First-principles data

Compound & Space group & Case & Theory & Remark & Theoretical electronic band gap [eV] & observed \\
\hline
β-SnS & Cmcm & +1.6% uniaxial strain along [010] & r2SCAN+rVV10 & - & 0.27 & unstrained SnS (orthorhombic, Pnma): band gap = 1.08 eV \\
1T-PtSe$_2$ & P$\bar{3}$m1 & under uniaxial strain of +1% in the [11$\bar{2}$0] direction, other dimensions fixed & HSE06+D3(BJ) & - & 0.00 & PtSe2 (1T, P-3m1): band gap = 0.62 eV (film, bilayer, scanning tunneling spectroscopy) \\
As2 Ga3 P1 & Immm & - & HSE06 & - & 0.00 & - \\
O1 Pr1 Se2 V1 & C2/m & (001) biaxial strain, ε = -1.5% & PBEsol+DMFT & 4f levels left out & 0.00 & - \\
Ti$_4$CrN$_4$ (titanium chromium nitride) & I4/m & - & r2SCAN & - & 0.00 & - \\
tetragonal SrCuO$_2$ & - & -1.5% strain applied along the [001] axis & HISS & - & 0.00 & unstrained SrCuO2 (phase not stated): optical gap = 1.8 eV (charge-transfer gap) \\
At1 Hg1 & Fm$\bar{3}$m & - & HSE06 & - & 0.00 & - \\
Pb4 S3 Se2 Zn1 & I4mm & - & r2SCAN & - & 0.60 & - \\
Ni$_{12}$AlSb$_3$ (nickel aluminum antimonide) & P4/mmm & - & HSE06 & - & 0.00 & - \\
Cd$_3$CaO$_4$ (cadmium calcium oxide) & Cmmm & using the Sr$_3$CaO$_4$ cell parameters & HSE06 & - & 0.91 & - \\
In$_3$AuAl$_3$Ge$_2$ (indium gold aluminum germanide) & P$\bar{6}$2m & (10$\bar{1}$0) biaxial strain, ε = -1.2% & HSE06 & - & 0.00 & - \\
MgCdHg$_2$Se$_4$ (magnesium cadmium mercury selenide) & Fmm2 & - & TPSSh & - & 0.99 & - \\
PtGe4S3Te2 & I4mm & - & EV93 & - & 0.00 & - \\
Be3Zn3S4Te2 & P3m1 & +0.75% biaxial strain in the (0001) plane & r2SCANh & - & 2.42 & - \\
As1 Ga1 S1 Zn1 & R3m & - & r2SCANh & - & 1.94 & - \\
Sr$_2$RuFeO$_6$ (strontium ruthenium iron oxide) & C2/m & under uniaxial strain of +1% in the [100] direction, other dimensions fixed & HSE06 & - & 1.50 & - \\
Pt7Ge & Fm-3m & -2% uniaxial strain along [110] & r2SCAN & - & 0.00 & - \\
MgMnCo$_2$ intermetallic & R$\bar{3}$m & using the MgMnRh$_2$ cell parameters & PBEsol & doubtful & 0.00 & - \\
Al1 As1 In3 P2 Sb1 & Ima2 & (001) biaxial strain, ε = +2% & PBE0 & - & 1.29 & - \\
ZnAl$_2$O$_4$ spinel & - & - & HSE06 & - & 5.95 & - \\
Al1 As2 Ga4 N3 & Cm & using the In$_4$AlN$_3$As$_2$ cell parameters & HSE06 & - & 0.00 & - \\
Fe2N & Pbcn & - & PBEsol & - & 0.00 & - \\
HfFeRhIn intermetallic & F$\bar{4}$3m & - & LAK & - & 0.00 & - \\
La2Sc6SbAs7 & Imm2 & - & HSE06 & - & 0.00 & - \\
Ba2 Ge1 Hf1 O6 & P4/mmm & - & r2SCAN & - & 3.42 & - \\
Mo3 S2 Se6 V1 & Pm & (001) biaxial strain, ε = +1.2% & vdW-DF-C09 & - & 0.00 & - \\
W$_3$GaC$_2$ (tungsten gallium carbide) & P6$_3$/mmc & at a pressure of 16 GPa & HSE06 & - & 0.00 & - \\
KVSe2 & P63/mmc & - & GW (G₀W₀@PBEsol) & - & 0.64 & - \\
CdP2 & Pna21 & - & TASK & - & 2.17 & CdP2 (P43212): band gap = 2.06 eV (single crystal, 300 K) \\
Cs$_3$KAg$_2$As$_2$ (cesium potassium silver arsenide) & Pm & - & DD-r2SCANH & - & 1.99 & - \\
Na$_2$ZnSnSe$_4$ (sodium zinc tin selenide) & I$\bar{4}$2m & - & evGW0@r2SCAN & - & 2.98 & - \\
BaMnAl$_6$ intermetallic & P4/mmm & - & PBEsol+DMFT & - & 0.00 & - \\